tantalum niobium molybdenum carbide (Ta₄NbMoC₃) (P3m1, #156)
functional: hybrid DFT (HSE06)
volume: 13.5 A^3/atom

cesium thorium lead sulfide (Cs₂ThPbS₄) (P2/m, #10)
functional: DFT-PBEsol
volume: 31.0 A^3/atom

B1 CTi, uniaxially strained by -1.5% along [001]
functional: r²SCAN+rVV10
volume: 10.0 A^3/atom
experiment: unstrained CTi (Fm-3m): volume = 10.13 Å³/atom (diffraction)

InGaAlN3 (Cmc21)
functional: DFT (LDA)
volume: 12.1 A^3/atom

HfFeNiSi2 (I-4m2)
functional: DFT (r2SCAN)
volume: 13.3 A^3/atom

indium gallium aluminum phosphide (InGa₂Al₂P₅) (R3m, #160)
functional: DFT (r2SCAN)
volume: 21.4 A^3/atom

CuKNa₄O₂Se (P4/mmm, #123)
functional: mBEEF
volume: 20.8 A^3/atom

zinc lead phosphide (ZnPbP₂) (I4̄2d, #122), ε_biax = +1% in the (001) plane
functional: DFT (LDA)
volume: 22.8 A^3/atom

ordered ScP₀.₂₅Sb₀.₇₅ (Cmmm, #65)
functional: DFT (r2SCAN)
volume: 23.8 A^3/atom

Rb2SrSnTe4 (I-42m)
functional: hybrid DFT (HSE06)
volume: 40.2 A^3/atom

potassium iridium selenide (KIrSe₂) (R3̄m, #166)
functional: PET-OMAD-S (machine-learned potential)
volume: 22.2 A^3/atom

ZrSi2CGe2 (Imm2), -1.5% biaxial strain in the (100) plane
functional: DFT-PBEsol
volume: 18.1 A^3/atom

Nb2PtNi (Cmmm)
functional: HISS
volume: 14.9 A^3/atom

CaYIr₂Ga intermetallic (Imm2, #44)
functional: PET-MAD-S 1.6 (machine-learned potential)
volume: 20.2 A^3/atom

calcium scandium zirconium oxide (CaSc₂ZrO₆) (R3̄, #148)
functional: r²SCAN+rVV10
volume: 13.9 A^3/atom

FLi₂RbTe (P4/mmm, #123)
functional: WC
volume: 22.9 A^3/atom

CaMnCr4Se8 (F-43m), +0.5% uniaxial strain along [111]
functional: DFT-PBEsol
volume: 22.1 A^3/atom

Ba2SrH3O3Br3 (R3), -1% uniaxial strain along [11-20]
functional: optB88-vdW
volume: 21.5 A^3/atom

Sr₈BaLaZn₂ intermetallic (I4/mmm, #139)
functional: DFT (r2SCAN)
volume: 45.6 A^3/atom

Al₂AsGa₂N₃ (Cmm2, #35)
functional: MACE-MPA-0 (machine-learned potential)
volume: 13.6 A^3/atom

MgCdIn intermetallic (F4̄3m, #216)
functional: DFT-PBEsol
volume: 24.5 A^3/atom

SrMg5N2Sb2 (I4/mmm)
functional: DFT-PBEsol
volume: 18.2 A^3/atom

hafnium lead oxide (Hf₃PbO₈) (Immm, #71)
functional: DFT (r2SCAN)
volume: 12.9 A^3/atom

CaRu2P2 (I4/mmm)
functional: BEEF-vdW
volume: 16.4 A^3/atom

yttrium gold oxide (Y₂AuO₂) (I4/mmm, #139)
functional: DFT (LDA)
volume: 16.8 A^3/atom

rutile F₂Mg
functional: DFT-PBEsol
volume: 10.9 A^3/atom
experiment: volume = 10.87 Å³/atom (diffraction)

Ti₅Pd intermetallic (Cmmm, #65), uniaxially strained by +3% along [100]
functional: DFT-PBEsol
volume: 16.0 A^3/atom

AlC₂CsO₄S₂ (P1̄, #2)
functional: hybrid DFT (HSE06)
volume: 17.9 A^3/atom

BiSSbSe₂ (P3m1, #156)
functional: r²SCAN+rVV10
volume: 27.5 A^3/atom

La₂AgIn₃ intermetallic (P3m1, #156), at 1.5 gigapascals
functional: hybrid DFT (HSE06)
volume: 27.1 A^3/atom

Al2NP (Pmn21), +3% biaxial strain in the (001) plane
functional: DFT (r2SCAN)
volume: 15.2 A^3/atom

vanadium indium oxide (VInO₂) (R3̄m, #166)
functional: HISS
volume: 12.8 A^3/atom